Computed values

| compound | space group | case | functional | Pourbaix decomposition energy at pH 7 and 1.23 V [eV atom⁻¹] | fraction of non-O, non-H atoms dissolved or released as gas at pH 7 and 1.23 V [%] | volume of oxygen-bearing solid decomposition products relative to the original volume at 1.23 V and pH 7 |
|---|---|---|---|---|---|---|
| Ba6PdPt | P312 | pH: 7 | a Pourbaix diagram (r2SCAN, with tabulated energies of ions and oxides) | 5.61 | 75 | 0.1 |
| tetragonal Ag2 Al1 Ti2 | #139 | pH: 7 | a Pourbaix diagram (r2SCAN, with tabulated energies of ions and oxides) | 5.41 | 40 | 1.3 |
| PdTe | Fm-3m | pH: 7 | a Pourbaix diagram (r2SCAN, with tabulated energies of ions and oxides) | 2.04 | 50 | 0.6 |
| trigonal Al1 Ca2 In3 | #156 | pH: 7 | a Pourbaix diagram (r2SCAN, with tabulated energies of ions and oxides) | 5.63 | 33 | 1.5 |